DFT results

At the PBEsol level, the (110) face of Au5Zn2 (No. 15) (9.1 Å slab) shows a computed band gap of 0.00 eV.
According to r2SCAN+D3(BJ), Cu3AsS2Se2 (No. 42) has a density of states within about 0.4 eV of the Fermi level of 0.250 states/eV per atom.
According to r2SCAN, Y2GeAs (No. 63) has a volume of 23.9 Å³ per atom.
At the PBEsol level, ordered Hf0.25Zr0.75IrNi (No. 8) shows a density of states within about 0.4 eV of the Fermi level of 0.751 states/eV per atom and an energy of mixing from HfIrNi and ZrIrNi in the Cmcm structure of 0.227 meV/atom.
At the SG4 level, Hf4SbAs (Cmcm) (remark: doubtful: it includes the strain energy of another functional's geometry) shows an energy of mixing from Hf2As and Hf2Sb in the I4/mmm structure of 36.78 meV/atom.
At the PET-OMAD-S (machine-learned potential) level, LaYAu2Ge2 (No. 44) shows a highest zone-centre vibration of the computed cell of 222.0 cm⁻¹.
At the r2SCAN level, a neutral Mo vacancy (V_Mo) (site 4 of 4) in TaMo4CN4 (No. 156) (40-site supercell) shows a density of states within about 0.4 eV of the Fermi level of 0.415 states/eV per atom.
According to r2SCAN, B incorporated on the C sublattice (B_C) (next to 2 Nb and 2 Si) in NbSi2C3 (No. 8) (substitution level 1/15) has a density of states within about 0.4 eV of the Fermi level of 0.274 states/eV per atom.
According to HSE06, the (111) face of Ni2As (No. 225) (6.2 Å slab) has a computed band gap of 0.00 eV.
According to HSE06, Zr2Ni2GaSb (I-42d) has a computed band gap of 0.71 eV.
According to mBEEF, Cu2CdGeS3Se (Cm) has a mean electron mass of 0.14 electron masses.
At the PBEsol level, a neutral O vacancy (site 1 of 3) in a sheet of PdN2O6 (36-atom cell, from the pure elements) shows a defect formation energy of 0.94 eV.
At the SOGGA11 level, HfMn2O3 (No. 190) shows an energy of formation of -1.58 eV per atom.
At the PBEsol level, Mo substituting for W in Nb2WTiSi4 (Pmm2) (1 in 4) shows a density of states within about 0.4 eV of the Fermi level of 0.531 states/eV per atom.
According to MS0, Mg2GeSiO6 (P21/c) has a computed smallest direct gap of 5.019 eV.
According to HSEsol, the (11-20) face of Hf4InC2Sb (No. 187) (6.7 Å slab) has a computed band gap of 0.00 eV.
According to r2SCAN+SOC, beta-tungsten (remark: doubtful) has a density of states within about 0.2 eV of the Fermi level of 0.332 states/eV per atom.
According to HISS, NbRuCo4 (No. 216) has a density of states within about 0.4 eV of the Fermi level of 0.568 states/eV per atom, a spin polarisation near the Fermi level of -36.17 % and a largest spin moment on one atom of 1.975 μB.
In experiments on MnCoGe (P63/mmc), the ordered moment is 2.4 μB (hexagonal Ni2In-type, for Mn, NMR). At the HISS level, MnCoGe (No. 194) shows a density of states within about 0.2 eV of the Fermi level of 0.214 states/eV per atom, a spin polarisation near the Fermi level of -6.47 % and a largest spin moment on one atom of 3.893 μB.
At the r2SCAN level, TaFePt2 (I4/mmm) shows an energy of formation of -0.61 eV per atom.
According to r2SCAN, the (110) face of Sc4TiAs5 (No. 87) (11.9 Å slab) has a computed band gap of 0.00 eV.
According to HSE06, Au incorporated on the Hg sublattice (Au_Hg) (site 5 of 5) in ordered HgSe0.2Te0.8 (No. 8) (substitution level 1/15) (remark: doubtful: it includes the strain energy of another functional's geometry) has a substitution energy of 0.82 eV.
According to r2SCAN+D3(BJ)-ATM, a neutral Al-on-Hf antisite defect (Al_Hf) in HfCu2Al (No. 194) (32-site supercell) has a density of states within about 0.4 eV of the Fermi level of 0.354 states/eV per atom.
According to HSE06, a sheet of CdCl2 (cadmium(II) chloride) has a computed widest gap near the Fermi level of 5.173 eV and a computed gap between filled and empty levels of 5.173 eV.
According to SevenNet-l3i5 (machine-learned potential), Mn6AlGa2B6 (No. 12) has a volume of 9.3 Å³ per atom.
At the PBEsol level, Rh incorporated on the Al sublattice (Rh_Al) (site 2 of 2) in D022 vanadium trialuminide (No. 139) (substitution level 1/27) shows a density of states within about 0.4 eV of the Fermi level of 0.485 states/eV per atom.
At the r2SCAN level, B incorporated on the C sublattice (B_C) in ordered Hg0.5Zn0.5C2N2Se2 (No. 82) (substitution level 1/8) shows a substitution energy of 0.70 eV.
At the r2SCAN level, the (110) face of Mo2RuCu (No. 99) (6.7 Å slab) shows a density of states within about 0.2 eV of the Fermi level of 1.077 states/eV per atom.
At the r2SCAN level, neutral interstitial O (O_i) in YSc7 (No. 225) (32-site supercell) shows a density of states within about 0.4 eV of the Fermi level of 1.660 states/eV per atom.
According to r2SCAN+rVV10, CoNbGe2 (P4/nmm) has an energy of formation of -0.29 eV per atom.
At the rVV10 level, a sheet of TaSiTe (P4/nmm) (3 layers) shows a work function of 4.33 eV.
According to HISS, HfNb2TiO8 (Imm2) has a computed band gap of 0.00 eV.